Simulation summary

| Compound | Symmetry | Case | expt. | Theory | Remark | Volume [Å³/atom] |
|---|---|---|---|---|---|---|
| lithium tantalum selenide (LiTaSe<sub>2</sub>) | P-6m2, hexagonal | - | - | SCAN+rVV10 | - | 18 |
| Ga5N2P2As | R3m | - | - | r2SCAN meta-GGA | - | 17 |
| copper zinc bromide (Cu<sub>2</sub>ZnBr<sub>4</sub>) | P-42m, tetragonal | pressure: 4.5 GPa | - | HISS | - | 23 |
| ordered BaPdTe<sub>0.75</sub>Se<sub>0.25</sub> | Imm2, orthorhombic | +2% equibiaxial strain in (010) | - | HSE06 hybrid DFT | - | 29 |
| antiperovskite Ca3SnO | Pm-3m | - | volume = 22.59 Å³/atom (diffraction) | MACE-MPA-0 (machine-learned potential) | - | 23 |
| MgHg7SSe7 | P3m1 | - | - | DFT (PBEsol) | doubtful: two programs disagree under PBEsol | 28 |
| cobalt silicide (Co<sub>3</sub>Si) | Pm-3m, cubic | - | - | DFT-LDA | - | 10 |
| lithium scandium chloride (LiScCl<sub>4</sub>) | P2/m, monoclinic | - | - | r²SCAN+D3(BJ) | - | 22 |
| Cu-Pd-Ni compound CuPdNi<sub>2</sub> | P2/m, monoclinic | - | - | r2SCAN meta-GGA | - | 12 |
| Mo2SiC | Imm2 | - | - | PET-MAD-S 1.6 (machine-learned potential) | - | 12 |
| silver aluminum telluride (AgAlTe<sub>2</sub>) | Pmn2<sub>1</sub>, orthorhombic | +1.6% equibiaxial strain in (100) | unstrained AgAlTe2 (I-42d): volume = 29.31 Å³/atom (diffraction) | SCAN+rVV10 | - | 31 |
| indium bismuth oxide (InBiO<sub>2</sub>) | P6<sub>3</sub>/mmc, hexagonal | -3.6% equibiaxial strain in (11-20) | - | r2SCAN meta-GGA | - | 16 |
| HfMnCu3Zn | R3m | - | - | vdW-DF2 | not the ground state | 15 |
| Ni-Au-Zn compound NiAu<sub>2</sub>Zn | P4mm, tetragonal | - | - | DFT (PBEsol) | - | 14 |
| fluorite-type SrCl<sub>2</sub> | Fm-3m, cubic | - | volume = 28.30 Å³/atom (diffraction) | DFT (PBEsol) | - | 28 |
| cubic AlN | F-43m, cubic | -1% [111] uniaxial strain | unstrained AlN (P63mc): volume = 10.43 Å³/atom (diffraction) | r2SCAN meta-GGA | - | 10 |